DFT results

Compound	Space group	Case	Theory	Computed band gap [eV]	measured
LuH2Se2Cl	P21/m	-	ωB97X	7.4	-
ScPdAg	Fmm2	-	HSE06	0.0	-
ordered VGe0.5Sn0.5	Pmm2	-	r2SCAN	0.0	-
ordered AlP0.375As0.5Sb0.125	Pm	-	PBEsol0	1.9	-
Rb2TeCl6 (rubidium hexachlorotellurate)	I4/m	-	LDA	2.1	Rb2TeCl6 (Fm-3m): optical gap = 2.38 eV (300 K, diffuse reflectance)
BaCaBeSb2	Cmc21	-	HISS	0.8	-
V2Co3Ni	Cmmm	under 2.5 GPa	WC	0.0	-
Ti2HfZn	I4/mmm	-	HSE06	0.0	-
BiSb3SeTe5	Pm	-	B1WC	0.5	-
Cs4TlI4Cl	I4	-0.8% uniaxial strain along [100]	DD-RSH-CAM	6.1	-
Mg5Cu	P-62m	-	LDA	0.0	-
Co2NiPt3Cu6	C2/m	-	HSE06	0.0	-
SrMgO2	P4/nmm	at the lattice parameters of BaMgO2	evGW0@r2SCAN	4.7	-
ScGe2InSeS4	Cm	-	GW (G0W0@r2SCAN)	0.6	-
CaCdCu4O6	Pmm2	ε_biax = +1.5% in the (100) plane	HSE06	0.0	-
Hf2TiSe6	C2/m	-	r2SCAN+rVV10	0.2	-
IrPS	P213	-	RS-DDH	2.3	-
Sn6PbSi3	R3m	on the lattice of Sn6GeSi3	HSE06	0.0	-
Sr2RuGa	R3m	under 4.5 GPa	HSEsol	0.0	-
Y2RuAgC	P4/mmm	-	HSE06	0.0	-
ordered Ba0.5Ca0.5ZnPb	P-3m1	-	HSEsol	0.0	-
ordered Zn0.25Cd0.75S0.25Te0.75	P3m1	-	WC	0.0	-
Sc2HfN	Immm	-	rev-vdW-DF2	0.0	-
CuHg2AlS4	I-42m	at the lattice parameters of CuHg2AlSe4	LDA	0.0	-
MgCd4O5	I4/m	+2% biaxial strain in the (100) plane, other dimensions held	HSE06	1.2	-
HfZrSnC	P-3m1	-	r2SCAN	0.0	-
Pb2SnSTe2	P3m1	under 3 GPa	HSE06	0.6	-
TaRuSb	F-43m	+3.6% uniaxial strain along [001], other dimensions held	DD-RSH-CAM	1.0	-
ordered SnS0.8Te0.2	R-3m	-	PBEsol	0.0	-
Nb5Al	Cmmm	-	optB88-vdW	0.0	-
CuAgZnGeS4	I-4	-	WC	0.3	-
BaV2PdO8	P-3	ε_biax = -2% in the (11-20) plane	DD-RSH-CAM	4.4	-